In the lab, LiBa4Ga5Se12 (P-421c) shows a volume of 27.35 Å³/atom (93 K, diffraction). Calculations on LiBa4Ga5Se12 (P-421c) with rev-vdW-DF2 yield a volume of 27.8 Å³/atom.
With HSE06, we obtain for CuBiOSe (P4/nmm, tetragonal) a volume of 17.3 Å³/atom.
Measurements on LiBO2 (P21/c) find a volume of 9.26 Å³/atom (diffraction). Calculations on LiBO$_2$ (P2$_1$/c, monoclinic) with PET-OMat (a learned potential that was trained on PBE), at its own relaxed structure and not DFT's yield a volume of 9.8 Å³/atom.
Measurements on Cu3Ba4Ge20 (Pm-3n) find a volume of 22.53 Å³/atom (diffraction). Calculations on clathrate-I Cu$_3$Ba$_4$Ge$_{20}$ with BEEF-vdW yield a volume of 24.0 Å³/atom.
When H3PO4 (P21/c) is measured, the volume is 9.25 Å³/atom (295 K, diffraction). With PBE+D3, we obtain for H3PO4 (P21/c) a volume of 10.1 Å³/atom.
In experiments on ScF3 (Pm-3m), the volume is 16.15 Å³/atom (300 K, diffraction). Calculations on ScF3 (Pm-3m) with B3LYP yield a volume of 16.7 Å³/atom.
Experiment gives AlNdO3 (R-3c) a volume of 10.69 Å³/atom (diffraction). Calculations on AlNdO$_3$ perovskite (R-3c, rhombohedral) with r2SCAN+D4 yield a volume of 10.5 Å³/atom.
In the lab, ZrGeO4 (I41/a) shows a volume of 10.41 Å³/atom (diffraction). With vdW-DF-cx, we obtain for ZrGeO4 (I41/a) a volume of 10.5 Å³/atom.
With r2SCAN, we obtain for cubic RbBH$_4$ (F-43m, cubic) a volume of 13.9 Å³/atom.
Measurements on ZrO2 (P42/nmc) find a volume of 11.16 Å³/atom (diffraction). With HSEsol, we obtain for ZrO$_2$ (P4$_2$/nmc, tetragonal) a volume of 10.9 Å³/atom.
As measured, Ir2Y (Fd-3m) has a volume of 17.75 Å³/atom (diffraction). With PBE, we obtain for C15 Ir$_2$Y (Fd-3m, cubic) a volume of 18.1 Å³/atom.
When CsNO3 (P31) is measured, the volume is 17.70 Å³/atom (diffraction). Calculations on phase II CsNO$_3$ with r2SCAN+D4 yield a volume of 17.3 Å³/atom.